Simulation summary

* In<sub>3</sub>AsSb<sub>2</sub> (P-4m2): GGA-PBEsol lowest optical phonon at the zone centre (negative if imaginary) 31.24 cm⁻¹, mean lattice thermal conductivity at 300 K 8.538 W/(m K), lattice thermal conductivity across the c axis at 300 K 9.342 W/(m K), lattice thermal conductivity along the c axis at 300 K 6.932 W/(m K), mean lattice thermal conductivity at 300 K with a single isotope of each element 8.566 W/(m K)
* Ba<sub>3</sub>Sc<sub>2</sub>Cu<sub>2</sub>O<sub>5</sub>S<sub>2</sub> (I4/mmm): r²SCAN formation energy -2.66 eV per atom
* ZnCo<sub>3</sub>N (Pm-3m): RPA@PBEsol (remark: doubtful: it includes the strain energy of another functional's geometry) energy of mixing from Co4N and Zn4N in the Pm-3m structure -179.2 meV/atom
* SnGe<sub>2</sub> (P-3m1), -0.5% biaxial strain in the (0001) plane: r²SCAN density of states within about 0.2 eV of the Fermi level 0.032 states/eV per atom, energy relative to the unstrained cell 0.578 meV/atom, mean in-plane stress, positive in tension -0.701 GPa
* ZrNbS<sub>3</sub>Te (P3m1): HSE density of states within about 0.2 eV of the Fermi level 0.450 states/eV per atom
* Sr<sub>2</sub>PdAg (P4/mmm): GGA-PBEsol resistivity at 300 K 14.8 μΩ cm
* ZrTiAs (I4/mmm): GGA-PBEsol density of states within about 0.4 eV of the Fermi level 0.611 states/eV per atom
* θ-Al<sub>2</sub>O<sub>3</sub> (C2/m): HSE computed band gap 6.57 eV [lab value: band gap 7.4 eV (θ)]
* Sn<sub>2</sub>O<sub>3</sub> (C2/m): DFT-LDA volume 14.6 Å³ per atom
* Ge5SSeTe3 (Cm, no. 8): GGA-PBEsol (remark: without LO-TO splitting) highest zone-center phonon frequency 232 cm⁻¹
* Rb2BaCd2O4 (C2/m): r²SCAN (remark: without LO-TO splitting) highest zone-center phonon frequency 487 cm⁻¹
* HfNb (Fd-3m): r²SCAN density 11.35 g/cm³, mean distance to the nearest neighbour 2.955 Å, lattice constant a 6.824 Å, mean distance from the Hf site to its 8 nearest neighbours 2.955 Å
* Ca<sub>2</sub>CdSe<sub>2</sub>F<sub>2</sub> (P-4m2): DFT-LDA elastic constant C33 106.4 GPa, elastic constant C44 30.61 GPa, Poisson's ratio (Hill average) 0.301, longitudinal speed of sound in a polycrystal 4.788 km/s, transverse speed of sound in a polycrystal 2.555 km/s, elastic Debye temperature 319.7 K
* ScPdAs (F-43m): SevenNet-l3i5+D3(BJ) (machine-learned potential) lowest optical phonon at the zone centre (negative if imaginary) 175.4 cm⁻¹
* ordered AlAs<sub>0.25</sub>Sb<sub>0.75</sub> (P3m1), +1.5% uniaxial strain along [0001]: GGA-PBEsol energy relative to the unstrained cell 1.981 meV/atom, uniaxial stress, positive in tension 1.561 GPa
* Ti<sub>4</sub>N (Cmmm): GGA-PBEsol density of states within about 0.2 eV of the Fermi level 0.709 states/eV per atom
* Ba<sub>2</sub>MgO<sub>3</sub> (P-3m1): GGA-PBEsol lowest optical phonon at the zone centre (negative if imaginary) 39.38 cm⁻¹, mean electronic relative permittivity 4.431, long-wavelength refractive index (mean over directions) 2.105, birefringence (extraordinary less ordinary index) -0.003
* 2H-MoTe<sub>2</sub> (P6<sub>3</sub>/mmc), -0.5% uniaxial strain along [11-20]: r²SCAN+rVV10 (remark: without LO-TO splitting) highest zone-center phonon frequency 293 cm⁻¹ [lab value: unstrained MoTe2 (P63/mmc): highest zone-centre phonon 290 cm⁻¹ (micro-Raman)]
* BaBi2Al2O7 (R32), -1.5% biaxial strain in the (0001) plane: r²SCAN volume 17.4 Å³ per atom
* Ge2SSeTe2 (Pm, no. 6): MS-B86bl density of states within about 0.2 eV of the Fermi level 0.057 states/eV per atom
* Pt2Si (I4/mmm): rev-vdW-DF2 lowest optical phonon at the zone centre (negative if imaginary) 132.8 cm⁻¹
* ordered Ga<sub>0.4</sub>Al<sub>0.6</sub>As (R3m): GGA-PBEsol formation energy -0.39 eV per atom
* TlPS<sub>2</sub>TeSe (P1): HSE computed smallest direct gap 1.532 eV
* KAsS2 (P-3m1): HSE density 3.222 g/cm³, mean distance to the nearest neighbour 2.739 Å, lattice constant a 3.792 Å, lattice constant c 7.372 Å, mean distance from the As site to its 6 nearest neighbours 2.596 Å